Sn3In5Ni4 (#215) by DFT (LDA) (remark: doubtful: the k-mesh, or the interpolation on it, may be too coarse) -> density of electronic states g(E) within roughly 0.4 eV on either side of the Fermi level 0.436 states/eV per atom
Sc3HfZr2Ir6 (C2/m) by HISS -> density of electronic states g(E) within roughly 0.4 eV on either side of the Fermi level 0.268 states/eV per atom, energy of mixing ΔE_mix (reference states: ScHfIr2 and ScZrIr2, both in space group Cmmm) 0.326 meV atom⁻¹
HgMnS2 (#156), lattice fixed to that of CdHgS2 by DFT-PBEsol -> density of electronic states g(E) within roughly 0.4 eV on either side of the Fermi level 0.076 states/eV per atom, degree of spin polarisation around EF 48.21 %, maximum site-projected spin moment 4.359 μB
Ga4Mg4P3N (#107) by BEEF-vdW -> density of electronic states g(E) within roughly 0.4 eV on either side of the Fermi level 0.262 states/eV per atom
Ru2MnSb (#166) by hybrid DFT (HSE06) -> density of electronic states g(E) within roughly 0.4 eV on either side of the Fermi level 0.246 states/eV per atom, maximum site-projected spin moment 4.197 μB; vs lab value: Ru2MnSb (Fm-3m): ordered moment = 4.4 μB (for Mn, neutron diffraction)
PbCuSb (#198) by PBEsol+D3(BJ) -> density of electronic states g(E) within roughly 0.4 eV on either side of the Fermi level 0.508 states/eV per atom
CaBa5 (#123) by HISS -> density of electronic states g(E) within roughly 0.4 eV on either side of the Fermi level 1.231 states/eV per atom
Ag4BC (P4/mmm) by HISS -> density of electronic states g(E) within roughly 0.4 eV on either side of the Fermi level 0.379 states/eV per atom
Al4Cu4W3Cr (#107) by hybrid DFT (HSE06) -> density of electronic states g(E) within roughly 0.4 eV on either side of the Fermi level 0.254 states/eV per atom, energy of mixing ΔE_mix (reference states: CrCuAl and WCuAl, both in space group P4/nmm) 7.509 meV atom⁻¹
B2 ZnLu by LDA+U -> density of electronic states g(E) within roughly 0.4 eV on either side of the Fermi level 0.799 states/eV per atom
Cu3Ti (#123) by DFT (r2SCAN) (remark: doubtful) -> density of electronic states g(E) within roughly 0.4 eV on either side of the Fermi level 1.057 states/eV per atom, degree of spin polarisation around EF 31.60 %, maximum site-projected spin moment 0.952 μB
Ag3ScMg4 (#229) by r2SCAN-L -> density of electronic states g(E) within roughly 0.4 eV on either side of the Fermi level 0.631 states/eV per atom